[SevenNet-l3i5 (machine-learned potential)] SrSnI2 [P-3m1]: lowest q = 0 optical phonon frequency ν_opt (minus sign if imaginary) = 19.41 cm-1
[PET-MAD-S 1.6+D3(BJ) (machine-learned potential)] ScInN2 [Cm], -1.5% uniaxial strain along [010]: E_strained − E_unstrained = 3.007 meV atom⁻¹, uniaxial stress σ (positive in tension) = -5.430 GPa
[WC] cesium tin(IV) bromide [Fm-3m]: computed band gap Eg = 1.29 eV
[DFT (PBE)] Sr2Bi2O4BrCl [Amm2], -2.25% biaxial strain in the (001) plane, other dimensions held: average nearest-neighbour interatomic distance = 2.482 Å, minimum first-shell coordination distance d_min of Sr = 2.473 Å, longest Sr–X distance (X = first-shell neighbor) = 2.479 Å
[DFT (PBEsol)] Ni3TeO6 [R3]: computed band gap Eg = 0.22 eV [experimental value: optical gap 2.6 eV (roughly, the onset of strong interband transitions, at 4.2 and 300 K, from optical transmittance, on a single crystal)]
[DFT (r2SCAN)] Ta5Pt3Si8 [Pm], +2.25% biaxial strain in the (001) plane: mean density of states in a window of roughly ±0.4 eV centred on EF = 0.403 states/eV per atom, E_strained − E_unstrained = 9.647 meV atom⁻¹, half-trace of the in-plane stress tensor (compression negative) = 3.897 GPa
[PBE+D3(BJ)] VPtSe4 [P2/m]: ρ = 7.760 g/cm³, average nearest-neighbour interatomic distance = 2.506 Å, lattice parameter along the a axis = 5.351 Å, b-axis lattice constant = 3.571 Å, length of lattice vector c = 6.292 Å, interaxial angle β in the conventional cell = 90.22 degrees
[rSCAN] Nb4SbAsP2 [Pc] (remark: doubtful: it includes the strain energy of another functional's geometry): E_f = -0.75 eV per atom